formula & space group & case & theory & result & experimental value \\
\hline
rhombohedral Ge1 Sb2 Se4 & No. 166 & at 0.5 gigapascals & r2SCAN & calculated minimum direct band gap 0.238 eV & - \\
BaS3 & Aea2 & +2.4% uniaxial strain along [010], other dimensions held & DD-PBE0+SOC & calculated minimum direct band gap 2.714 eV & BaS3 (P-421m): optical gap = 2.6 eV (give or take 0.1, at room temperature, from a Tauc plot of transmittance, on a polycrystalline film) \\
tetragonal Al2 C1 O1 & No. 115 & -1% biaxial strain parallel to (001) & HSE06 & calculated minimum direct band gap 2.211 eV & - \\
4H-SiC & - & +2.4% axial strain in the [11$\bar{2}$0] direction & HSE06 & calculated minimum direct band gap 4.386 eV & unstrained SiC (cubic, F-43m): smallest direct gap = 6.0 eV (300 K) \\
chalcopyrite CdSiAs$_2$ & - & applied [110]–[001] shear of +4.5% & HSE06 & calculated minimum direct band gap 1.278 eV; strain energy per atom 7.310 meV per atom; tangential stress 2.167 GPa & unstrained CdSiAs2 (I-42d): band gap = 1.55 eV \\
InGaO$_3$ II & - & +1.6% biaxial strain parallel to (11$\bar{2}$0) & CAM-B3LYP & calculated minimum direct band gap 6.448 eV & unstrained InGaO3 (β-Ga2O3 type, C2/m): band gap = 3.3 eV (approximate) \\
rhombohedral Li4 P2 Sr1 & No. 166 & - & r2SCANh & calculated minimum direct band gap 2.750 eV & - \\
BeHgSi2P4 & I-4 & - & DD-PBE0+SOC & calculated minimum direct band gap 1.959 eV & - \\
orthorhombic Cu2 Mg1 S4 Si1 & No. 31 & under biaxial strain of +1.5% in the (001) plane, other dimensions fixed & r2SCAN0 & calculated minimum direct band gap 3.943 eV & unstrained Cu2 Mg1 S4 Si1 (orthorhombic, Pmn21): band gap = 3.2 eV \\
rhombohedral Bi1 Cl6 In1 K2 & No. 146 & applied [11$\bar{2}$0]–[0001] shear of +2.25% & r2SCAN & calculated minimum direct band gap 2.650 eV & - \\
tetragonal N1 Nb1 O2 Sr1 & No. 99 & - & HSE06 & calculated minimum direct band gap 3.346 eV & N1 Nb1 O2 Sr1 (alloy, I4/mcm): band gap = 1.9 eV (optical absorption edge) \\
tetragonal Ag2 Bi1 Ga1 S4 & No. 82 & - & HSE06 & calculated minimum direct band gap 2.477 eV; hole effective mass (harmonic mean over directions) 0.755 m_0 & - \\
tetragonal Cl1 Sb1 Sr4 Te2 & No. 139 & under biaxial strain of +2.4% in the (100) plane, other dimensions fixed & r2SCAN50 & calculated minimum direct band gap 3.945 eV & - \\
Sr3Sc2O5S & P4/mmm & - & HSE06 & calculated minimum direct band gap 4.690 eV & - \\
cubic Cu2 O1 & No. 224 & at 2 gigapascals & HSE06 & calculated minimum direct band gap 2.011 eV & Cu2 O1 (cuprite, Pn-3m) at ambient pressure: band gap = 2.1 eV \\
monoclinic As1 Bi2 Ca4 Sb1 Zn2 & No. 8 & - & GW (G0W0@r2SCAN) & calculated minimum direct band gap 0.950 eV & - \\
monoclinic Cs2 S4 Sr1 Zn2 & No. 12 & - & HLE17 & calculated minimum direct band gap 3.355 eV & - \\
tetragonal Ag1 Al2 Cu1 Te4 & No. 121 & - & HSE06 & calculated minimum direct band gap 1.472 eV & - \\
tetragonal H2 Sr2 Te1 & No. 139 & - & HSE06 & calculated minimum direct band gap 2.672 eV & - \\
orthorhombic Al2 In1 P2 Sb1 & No. 44 & - & LDA & calculated minimum direct band gap 0.251 eV & - \\
tetragonal C4 Si3 Zr1 & No. 115 & - & HSE06 & calculated minimum direct band gap 1.741 eV & - \\
SrAgRhH6 & F-43m & - & PBEsol & calculated minimum direct band gap 3.055 eV & - \\
PbCdSSe & C2/m & - & N12-SX & calculated minimum direct band gap 1.667 eV & - \\
orthorhombic Al4 C1 O4 & No. 36 & +1% axial strain in the [010] direction & r2SCAN+D3(BJ)-ATM & calculated minimum direct band gap 4.508 eV & - \\